How well do first-principles methods describe mazorite (Ba3(PO4)2)?

### Highest zone-center phonon (calculated without LO-TO splitting)
| source | value | notes |
|---|---|---|
| r²SCAN | 1045 cm⁻¹ | calculated |
| PBEsol | 1021 cm⁻¹ | calculated |
| r2SCAN+D3(BJ)-ATM | 1049 cm⁻¹ | calculated |
| experiment | 1043 cm⁻¹ | powder, Raman |

### Lattice constant c
| source | value | notes |
|---|---|---|
| HSE06 | 21.04 Å | calculated |
| r²SCAN | 21.06 Å | calculated |
| PBEsol | 21.01 Å | calculated |
| experiment | 21 Å | - |
| experiment | 20.988 Å | 300 K, diffraction |
| experiment | 20.961 Å | diffraction |

### Volume
| source | value | notes |
|---|---|---|
| MACE-MPA-0 (machine-learned potential) | 15.22 Å³/atom | calculated |
| r2SCAN+D3(BJ)-ATM | 14.58 Å³/atom | calculated |
| SevenNet-l3i5+D3(BJ) (machine-learned potential) | 14.9 Å³/atom | calculated |
| AFQMC on the volume (with the RPA's size correction) | 14.55 Å³/atom | calculated |
| r²SCAN | 14.73 Å³/atom | calculated |
| LDA | 13.83 Å³/atom | calculated |
| HSE06 | 14.75 Å³/atom | calculated |
| AM05 | 14.61 Å³/atom | calculated |
| PBE | 15.18 Å³/atom | calculated |
| SevenNet-0 (machine-learned potential) | 15.36 Å³/atom | calculated |
| r2SCAN+rVV10 | 14.49 Å³/atom | calculated |
| PET-OMAD-S (machine-learned potential) | 14.53 Å³/atom | calculated |
| PBEsol | 14.4 Å³/atom | calculated |
| experiment | 14.63 Å³/atom | 300 K, diffraction |
| experiment | 14.54 Å³/atom | diffraction |

### Formation energy
| source | value | notes |
|---|---|---|
| PBEsol | -2.98 eV/atom | calculated |
| r2SCAN+rVV10 | -3.218 eV/atom | calculated |
| HSE06 | -3.01 eV/atom | calculated |
| SevenNet-0 (machine-learned potential) | -2.931 eV/atom | calculated |
| r²SCAN | -3.151 eV/atom | calculated |
| PBE | -2.873 eV/atom | calculated |
| LDA | -3.314 eV/atom | calculated |
| MACE-MPA-0 (machine-learned potential) | -3.03 eV/atom | calculated |
| the RPA on formation and cohesion (on r2SCAN's orbitals) | -3.16 eV/atom | calculated |
| r2SCAN+D3(BJ)-ATM | -3.195 eV/atom | calculated |
| experiment | -4174 kJ/mol, or -3.328 eV/atom | formation enthalpy, 298.15 K |

### Density
| source | value | notes |
|---|---|---|
| HSE06 | 5.19 g/cm³ | calculated |
| PBE | 5.06 g/cm³ | calculated |
| r²SCAN | 5.22 g/cm³ | calculated |
| r2SCAN+rVV10 | 5.31 g/cm³ | calculated |
| PBEsol | 5.263 g/cm³ | calculated |
| experiment | 5.25 g/cm³ | - |

### Lattice constant a
| source | value | notes |
|---|---|---|
| HSE06 | 5.619 Å | calculated |
| PBEsol | 5.596 Å | calculated |
| r²SCAN | 5.613 Å | calculated |
| experiment | 5.6 Å | - |
| experiment | 5.604 Å | single crystal, single-crystal diffraction |
| experiment | 5.589 Å | diffraction |